compound; symmetry; functional; volume per atom [Å^3/atom]; expt.
Bi4ThO12; P-31m; r²SCAN+rVV10; 15.4; -
Ag2LiSbS4; I-4, tetragonal; r²SCAN+rVV10; 22.9; -
Al4BaO7; Pmn2_1, orthorhombic; r2SCAN meta-GGA; 13.5; -
Ta5C4N; P63/mmc; r2SCAN meta-GGA; 11.1; -
scheelite NbLuO4; I4_1/a, tetragonal; r2SCAN meta-GGA; 11.9; -
VHf12Be11CsTe12; Cm, monoclinic; r²SCAN+rVV10; 24.8; -
La5Si2HI; I4/mcm, tetragonal; r2SCAN meta-GGA; 27.9; -
FeVB6; P6_3/mmc, hexagonal; r2SCAN meta-GGA; 8.3; -
3R-MoS2; R3m, rhombohedral; r²SCAN+rVV10; 18.0; volume = 17.68 Å³/atom (diffraction)
Mg12Sc3Si; P2_1/m, monoclinic; r2SCAN meta-GGA; 22.5; -
VCr2BO6; P2_1/c, monoclinic; r2SCAN meta-GGA; 9.3; -
ordered CuGaAl2Te0.5S4.5; P1, triclinic; r2SCAN meta-GGA; 21.1; -
W3Sb2O12; R32, rhombohedral; r²SCAN+U+rVV10; 14.2; -
Rh3Y; P6_3/mmc, hexagonal; r2SCAN meta-GGA; 17.1; -
Pt2Os2TiHf2; I4/mmm, tetragonal; r2SCAN meta-GGA; 16.5; -
MgP4; P2_1/c, monoclinic; r²SCAN+rVV10; 19.5; volume = 19.46 Å³/atom (diffraction)